DFT results

Compound & Symmetry & System & Theory & Remark & Result & observed \\
\hline
In2Sb2SeTe5 & R3m, rhombohedral & - & PBE+D3(BJ) & - & density 6.596 g/cm³; mean distance to the nearest neighbour 2.954 Å; lattice constant a 4.244 Å; lattice constant c 57.62 Å; mean distance from the In site to its 6 nearest neighbours 2.957 Å & - \\
K2CdZnP2 & P-6m2, hexagonal & - & DFT (PBEsol) & - & elastic constant C33 39.72 GPa; elastic constant C44 15.79 GPa; Poisson's ratio (Hill average) 0.229; longitudinal speed of sound in a polycrystal 4.453 km/s; transverse speed of sound in a polycrystal 2.639 km/s; elastic Debye temperature 295.3 K & - \\
ordered ZrS1.25Se0.75 & - & two-dimensional structure, biaxially strained in plane by +1.6% & DFT (r2SCAN) & - & ionization potential 6.37 eV & - \\
CoNiSSe & P-6m2, hexagonal & - & DFT (PBEsol) & - & density of states within about 0.4 eV of the Fermi level 0.861 states/eV per atom & - \\
magnesium antimonide & P-3m1, trigonal & at the lattice parameters of Mg3Bi2 & DFT (PBEsol) & - & bulk modulus 33 GPa & unstrained Mg3Sb2 (trigonal CaAl2Si2-type, P-3m1): bulk modulus 38 GPa (300 K, equation of state fit to powder XRD) \\
AuGa3 & I4/mmm & - & r²SCAN+SOC & doubtful: it includes the strain energy of another functional's geometry & energy of formation 0.07 eV per atom & - \\
HfTaSe4 & - & two-dimensional structure, biaxially strained in plane by +1.5% & PBEsol+SOC & - & density of states within about 0.2 eV of the Fermi level 0.419 states/eV per atom & - \\
Hf2TiSe4Te2 & P3m1 & - & r²SCAN+D3(BJ) & doubtful & density of states within about 0.2 eV of the Fermi level 0.158 states/eV per atom & - \\
In2Ga3PSb4 & R3m, rhombohedral & - & DFT (PBE) & doubtful: the k-mesh, or the interpolation on it, may be too coarse & density of states within about 0.2 eV of the Fermi level 0.087 states/eV per atom & - \\
TaNb2VO10 & Pm & - & PET-OMAD-S (machine-learned potential) & without LO-TO splitting & top optical phonon 974 cm⁻¹ & - \\
KNa3Ga6 & I4mm & at 4.5 GPa & DFT (r2SCAN) & doubtful: the gap is so narrow that the bands may be crossed or inverted & calculated band gap 0.04 eV & - \\
Ga3PAsSb & P3m1, trigonal & - & PET-MAD-S 1.6 (machine-learned potential) & - & energy of formation -0.35 eV per atom & - \\